Calculated properties

1. Ga2AlP3 (#119): GGA-PBEsol shear modulus (Hill average) 50.44 GPa, Young's modulus (Hill average) 126.5 GPa, elastic constant C11 162.8 GPa, elastic constant C12 32.23 GPa, elastic constant C13 62.13 GPa
2. manganese dibromide (MnBr2), sheet: GGA-PBEsol (remark: not the ground state) mean distance to the nearest neighbour 2.663 Å, height between the outermost atoms 3.006 Å, lattice constant a 3.808 Å, mean distance from the Mn site to its 6 nearest neighbours 2.663 Å
3. KFeHf2O6 (#38): HSE (remark: not the ground state) largest spin moment on one atom 3.807 μB
4. rock-salt lead(II) selenide: GGA-PBE theoretical smallest direct gap 0.432 eV; vs experiment: smallest direct gap 0.29 eV (rocksalt, 300 K, direct)
5. Hf2ZrSe4Te2 (C2/m): PBE+D3(BJ) shortest distance from Se to its first shell of neighbours 2.659 Å, longest distance from Se to its first shell of neighbours 2.692 Å
6. Co3Ni4Ag (#10): revTPSS (remark: doubtful: it includes the strain energy of another functional's geometry) formation energy 0.20 eV/atom
7. tantalum mononitride (TaN) (#109): SevenNet-0+D3(BJ) (machine-learned potential) volume 10.8 Å³/atom; vs experiment: TaN (P6/mmm): volume 11.31 Å³/atom (diffraction)
8. LiFeS2O8 (#12), at 2 GPa: GGA-PBEsol net magnetic moment 0.42 μB/atom
9. PtSeTe (#156): LDA (VWN) theoretical band gap 0.00 eV
10. Ta2CN (#187), +2.4% uniaxial strain along [0001]: SevenNet-0 (machine-learned potential) lowest optical phonon at the zone centre (negative if imaginary) 83.30 cm⁻¹
11. Mg5Hg2O7 (#166): MACE-MPA-0 (machine-learned potential) lowest optical phonon at the zone centre (negative if imaginary) -57.07 cm⁻¹
12. VO2 (I41/amd): revTPSS density of states within about 0.2 eV of the Fermi level 0.488 states/eV per atom, spin polarisation near the Fermi level 99.81 %, largest spin moment on one atom 1.086 μB
13. PbO, sheet, +1% biaxial strain in its plane: TPSS energy relative to the unstrained cell 1.149 meV/atom, mean in-plane stress, positive in tension 0.548 N/m
14. 2H-zinc(II) sulfide, started as wurtzite: MACE-MPA-0 (machine-learned potential) formation energy -0.81 eV/atom; vs experiment: ZnS (F-43m): formation enthalpy -206.1 kJ/mol
15. ZrSiO4 (Cmmm), at 3 GPa: GGA-PBEsol hole mass (harmonic mean over directions) 1.680 m_e
16. Li2CdSiSe4 (#82): MACE-MPA-0 (machine-learned potential) shear modulus (Hill average) 14.46 GPa, Young's modulus (Hill average) 37.70 GPa, elastic constant C11 47.24 GPa, elastic constant C12 21.27 GPa, elastic constant C13 26.70 GPa, elastic constant C33 44.16 GPa